First-principles data

Task: estimate the PBEsol result for C14 TaMn2.
Answer: heat of formation -0.22 eV per atom
In the lab, it shows a formation enthalpy of -43.51 kJ/mol, or -0.1503 eV/atom (C14 Laves, MgZn2-type, high-temperature direct synthesis calorimetry).

Q: What does r²SCAN give for Sc3MgAl [No. 63]?
A: The average volume per atom is 21.8 A^3/atom.

Task: estimate the r2SCAN (on a learned potential's structures, which DFT didn't relax again where its forces were small, with any size correction from that potential's own relaxations) result for KTaO3 [No. 221].
Answer: E_m (Cu_i, lowest-barrier path) 1.204 eV

Q: What does r²SCAN give for the (310) surface of CaNi4Ga8 [I4/mmm] (no spin)?
A: The surface energy is 1.20 J m-2.

Task: estimate the r2SCAN+rVV10 result for the (21-30) surface of AuAlS2 [No. 194].
Answer: surface energy 0.67 J m-2

Task: estimate the HSE06 result for KNaAg2GeS4 [No. 22].
Answer: calculated direct gap E_g^dir 2.54 eV and calculated band gap including spin-orbit coupling 2.53 eV

Task: estimate the PBEsol result for Pb7ZnGa16Te16Se16 [No. 1].
Answer: shear modulus G 16 GPa and Young's modulus E 41 GPa

Q: What does r2SCAN+rVV10 give for ordered Sn0.5Ge0.5O2 [No. 65]?
A: The average volume per atom is 10.6 A^3/atom.

Q: What does r²SCAN give for CaNi2Si2 [No. 139] (elements: metals)?
A: The lowest E_f (antisite pair) is 1.76 eV.

Task: estimate the r²SCAN result for the (001) surface of BaZn3Sn [No. 107].
Answer: surface energy 0.81 J m-2

Task: estimate the r2SCAN+rVV10 result for Cd(C6H4N5)2·2H2O [No. 14].
Answer: magnetic moment 0.00 μB/atom

Q: What does r²SCAN give for Gd2Co2Al [No. 71]?
A: The shear modulus G is 31 GPa and the Young's modulus E is 82 GPa.